W2NiAl3 (#166), -4.5% strain applied along the [0001] axis | r2SCAN | V/N 13.3 Å3/atom
Ga2TeSe (#187) | rVV10 | V/N 28.5 Å3/atom
VMo2 (#139) | LDA | V/N 14.1 Å3/atom
AlSeCl7 (#1), at p = 4 GPa | rVV10 | V/N 22.6 Å3/atom [measured: AlSeCl7 (P1) at ambient pressure: volume 28.02 Å³/atom (diffraction)]
FeCo3 (#166) | SevenNet-l3i5 (machine-learned potential) | V/N 10.4 Å3/atom
Ca3AlN (#221) | LDA | V/N 22.4 Å3/atom
Pb3Zn2Se5 (#160) | r2SCAN+rVV10 | V/N 27.1 Å3/atom
Ca2LaNbO6 (#146), -2% biaxial strain parallel to (0001) | r2SCAN | V/N 14.1 Å3/atom
MgTe (#216), -2% strain applied along the [110] axis | PBEsol | V/N 33.2 Å3/atom [measured: unstrained MgTe (P63mc): volume 33.00 Å³/atom (diffraction)]
Sc3In3AlN7 (#160) | PET-OMAD-S (machine-learned potential) | V/N 11.3 Å3/atom
CuAu-ordered CuInS2 (#115), +0.5% biaxial strain parallel to (001) | LDA | V/N 20.5 Å3/atom [measured: unstrained CuInS2 (I-42d): volume 21.22 Å³/atom (diffraction)]
W2IrRh (#25) | PBEsol | V/N 14.6 Å3/atom